PBE+D3(BJ) gives ordered AuBr₀.₂₅Cl₀.₇₅ in Imm2 a mean electronic relative permittivity of 5.589 and a long-wavelength refractive index (mean over directions) of 2.364.
DFT-PBEsol predicts that ordered Sr₀.₅Ca₁.₅ZnN₂ in Amm2 (remark: doubtful) has a mean electronic relative permittivity of 6.500 and a long-wavelength refractive index (mean over directions) of 2.550.
DFT-PBEsol gives La2O2Te in I4/mmm a mean electronic relative permittivity of 7.068, a long-wavelength refractive index (mean over directions) of 2.659 and a birefringence (extraordinary less ordinary index) of -0.244.
DFT-PBEsol predicts that MgCd2HgTe4 in Cm (remark: doubtful) has a mean electronic relative permittivity of 9.316 and a long-wavelength refractive index (mean over directions) of 3.052.
DFT-PBEsol gives InAl₂P₂As in Imm2 (remark: doubtful) a mean electronic relative permittivity of 9.671 and a long-wavelength refractive index (mean over directions) of 3.110.
r2SCAN+D3(BJ) gives Sc₄AlInN₆ in C2 a mean electronic relative permittivity of 8.055.
PBE+D3(BJ) gives HfPI in P3m1 a mean electronic relative permittivity of 11.28 and a long-wavelength refractive index (mean over directions) of 3.358.
DFT-PBE predicts that Rb₂TeCl₆ in Fm3̄m has a mean electronic relative permittivity of 3.713, a long-wavelength refractive index (mean over directions) of 1.927 and a birefringence (extraordinary less ordinary index) of 0.000. In the lab, it shows a refractive index of 1.867 (powder, at 589 nm, grain immersion in white light).
DFT-PBE predicts that ReO3-type ScF₃ has a mean electronic relative permittivity of 2.230, a long-wavelength refractive index (mean over directions) of 1.493 and a birefringence (extraordinary less ordinary index) of 0.000. When ScF3 (Pm-3m) is measured, the refractive index is 1.401 (at 589 nm).
PBE+D3(BJ) gives TeSeO₆ in C2 a mean electronic relative permittivity of 3.915 and a long-wavelength refractive index (mean over directions) of 1.979.
DFT-PBEsol predicts that zinc-blende AlAs has a mean electronic relative permittivity of 9.593, a long-wavelength refractive index (mean over directions) of 3.097 and a birefringence (extraordinary less ordinary index) of 0.000. When it is measured, the electronic permittivity is 8.16 (zincblende) and the refractive index is 3 (at 900 nm).
DFT-PBEsol gives RuAsP in Pmn2₁ (remark: doubtful) a mean electronic relative permittivity of 21.30 and a long-wavelength refractive index (mean over directions) of 4.616.
DFT-PBEsol gives InGa2Al3P6 in Cm a mean electronic relative permittivity of 9.440.
DFT-PBEsol gives tetragonal SrTiO3 in I4/mcm a mean electronic relative permittivity of 6.368 and a long-wavelength refractive index (mean over directions) of 2.523. When SrTiO3 (cubic, Pm-3m) is measured, the refractive index is 2.41 (mean index). When SrTiO3 (perovskite, Pm-3m) is measured, the electronic permittivity is 5.2.
DFT-PBE gives CsKPdBr4 in Pmmm a mean electronic relative permittivity of 2.888.
DFT-PBEsol gives ordered Ga₀.₅Al₀.₅Sb₀.₅As₀.₅ in I2₁2₁2₁ (remark: doubtful) a mean electronic relative permittivity of 14.52.
DFT-PBEsol gives Cu2InAlO4 in P-3m1 (remark: doubtful) a mean electronic relative permittivity of 5.554 and a long-wavelength refractive index (mean over directions) of 2.357.
r2SCAN+D3(BJ) gives Sc₂InN₃ in C2/m a mean electronic relative permittivity of 8.368.
DFT-PBEsol predicts that ordered CaBr₀.₅Cl₁.₅ in Pm has a mean electronic relative permittivity of 3.000 and a long-wavelength refractive index (mean over directions) of 1.732.
DFT-PBEsol predicts that GaBP₂ in R3m (remark: doubtful) has a mean electronic relative permittivity of 10.66 and a long-wavelength refractive index (mean over directions) of 3.266.
DFT-PBEsol predicts that Zn4TeS2Se in Pm (remark: doubtful) has a mean electronic relative permittivity of 7.432 and a long-wavelength refractive index (mean over directions) of 2.726.
DFT-PBEsol gives rutile HfO2 in P42/mnm a mean electronic relative permittivity of 4.723, a long-wavelength refractive index (mean over directions) of 2.173 and a birefringence (extraordinary less ordinary index) of 0.134. Measurements on HfO2 (phase not stated) find an electronic permittivity of 4 (from refractive index squared) and a refractive index of 1.95 (infrared).
DFT (r2SCAN) predicts that Sc2GaAl3N6 in C2/m has a mean electronic relative permittivity of 6.722.
DFT-PBEsol predicts that beta-cristobalite SiO₂ in I4̄2d has a mean electronic relative permittivity of 2.220, a long-wavelength refractive index (mean over directions) of 1.490 and a birefringence (extraordinary less ordinary index) of 0.003. Measurements on SiO2 (amorphous) find an electronic permittivity of 2.15 (high-frequency dielectric constant). Measurements on SiO2 (amorphous, fused silica) find a refractive index of 1.484 (at 313.2 nm). Measurements on SiO2 (quartz (amethyst), P3121) find a size of the birefringence of 0.009 (single crystal).